With HSE06@PBE, we obtain for an atomically thin sheet of 4H-cadmium iodide (2L) a calculated smallest direct gap of 3.361 eV. When CdI2 (P63mc) is measured, the smallest direct gap is 3.8 eV (at an unstated temperature, by optical reflectivity, on a single crystal).
Calculations on an atomically thin sheet of SSb₂SeTe in #160 (1 monolayer) with PBE+D3 yield a calculated smallest direct gap of 1.132 eV.
Calculations on an atomically thin sheet of Bi₂GeTe₄ in #166 (2L) with rev-vdW-DF2 yield a calculated smallest direct gap of 0.626 eV. Experimentally, bulk Bi2GeTe4 (trigonal, R-3m) has a band gap of 0.19 eV.
Calculations on a (001) film of MgTe (about 12 Å thick, with Se for the outermost Te) with r2SCAN+SOC yield a calculated smallest direct gap of 1.420 eV.
Calculations on an atomically thin sheet of Sb₂Se₂Te in #166 (1 monolayer) with r2SCAN+D3(BJ) yield a calculated smallest direct gap of 1.135 eV.
With HSE06, we obtain for the (11-20) surface of InGaAlAs3 in P3m1 (8.2 Å film) a calculated smallest direct gap of 1.992 eV.
Calculations on an AlIn₂Sb₃(100) slab in #119 (film thickness 6.8 Å) with rSCAN yield a calculated smallest direct gap of 0.851 eV.
With GLLB-SC, we obtain for a ZB indium phosphide(110) slab (film thickness 8.4 Å) a calculated smallest direct gap of 2.258 eV. In the lab, bulk InP (zincblende, F-43m) shows a band gap of 1.42 eV (direct).
Calculations on an atomically thin sheet of BiS₄SbSn in #160 (1 monolayer) with GLLB-SC yield a calculated smallest direct gap of 1.583 eV.
With HSE06@PBE, we obtain for a HZO(010) slab in #11 (film thickness 5.4 Å) a calculated smallest direct gap of 5.569 eV.
With vdW-DF2, we obtain for a GaN₆Sc₅(100) slab in #12 (film thickness 6.8 Å) a calculated smallest direct gap of 0.780 eV.
With HSE06@PBE, we obtain for a corundum-type indium oxide(0001) slab in #167 (film thickness 12.3 Å) a calculated smallest direct gap of 2.591 eV. In experiments on bulk In2O3 (bixbyite, Ia-3), the band gap is 2.9 eV (direct).
With PBE, we obtain for the (11-20) surface of InGaNAs in P3m1 (3.8 Å film) a calculated smallest direct gap of 1.863 eV.
Calculations on cesium lead bromide in #140 with LDA yield a calculated smallest direct gap of 1.377 eV.
With r2SCAN, we obtain for AsPSnZn in #9 a calculated smallest direct gap of 0.760 eV.
Calculations on an atomically thin sheet of Bi₃SbTe₆ in #6 (1 monolayer) with HSE06@PBE yield a calculated smallest direct gap of 1.563 eV.
With r2SCAN+D3(BJ), we obtain for a Cl₂CuNa(112̄0) slab in #156 (film thickness 6.1 Å) a calculated smallest direct gap of 2.649 eV.
With HSE06, we obtain for an anatase titanium dioxide(110) slab in #141 (film thickness 12.0 Å) a calculated smallest direct gap of 3.815 eV. When bulk TiO2 (anatase, I41/amd) is measured, the smallest direct gap is 3.5 eV.
With HSE06@PBE, we obtain for the (0001) surface of α-Ga2O3 in R-3c (6.7 Å film) a calculated smallest direct gap of 4.941 eV. Measurements on bulk Ga2O3 (α (corundum), R-3c) find a smallest direct gap of 5.3 eV.
With HSE06@PBE, we obtain for an AlAs₃Ga₂(112̄0) slab in #156 (film thickness 10.2 Å) a calculated smallest direct gap of 1.759 eV.
Calculations on AsOYZn in #129 with PBE yield a calculated smallest direct gap of 1.231 eV. Experiment gives AsOYZn (P4/nmm) a band gap of 1.9 eV (optical).
Calculations on SiSn in P-6m2 with HSE06 (remark: doubtful: differences from other cells or methods may come from unequal k-meshes, smearings or other settings) yield a calculated smallest direct gap of 0.566 eV.
With PBE, we obtain for a thortveitite-type cadmium pyrovanadate(110) slab (film thickness 16.3 Å) a calculated smallest direct gap of 2.701 eV.
With LDA, we obtain for alpha-quartz silica in #152 a calculated smallest direct gap of 5.877 eV. In experiments on SiO2 (P42/mnm), the optical gap is 8.75 eV (single crystal, 290 K, optical absorption threshold).
Calculations on the (100) surface of GeSiO4 in Pmn21 (8.3 Å film) with PBEsol yield a calculated smallest direct gap of 1.074 eV.
With HSE06, we obtain for the (100) surface of In3P2Sb in Imm2 (8.6 Å film) a calculated smallest direct gap of 1.881 eV.
Calculations on the (110) surface of α-CsCl in Pm-3m (14.1 Å film) with HSE06 yield a calculated smallest direct gap of 5.418 eV. Experiment gives bulk CsCl (Pm-3m) a band gap of 8.3 eV.
With HSE06, we obtain for a rutile tin dioxide(100) slab (film thickness 9.7 Å) a calculated smallest direct gap of 2.991 eV. In experiments on bulk SnO2 (P42/mnm), the band gap is 3.6 eV (300 K, optical).
Calculations on a Bi₂Mg₂Sr(112̄0) slab in #164 (film thickness 9.6 Å) with HSE06 yield a calculated smallest direct gap of 1.173 eV.
With HSE06, we obtain for CuPt-ordered GaAlAs2 in R3m a calculated smallest direct gap of 1.695 eV.
With PBEsol, we obtain for a GeSi(112̄0) slab in #166 (d_slab = 7.9 Å, hydrogen termination) a calculated smallest direct gap of 1.110 eV.
With LDA, we obtain for an atomically thin sheet of alpha-germanium selenide (3L) a calculated smallest direct gap of 0.870 eV. Experiment gives GeSe (Pnma) a smallest direct gap of 1.52 eV (nanostructure, 4 layers, diffuse reflectance).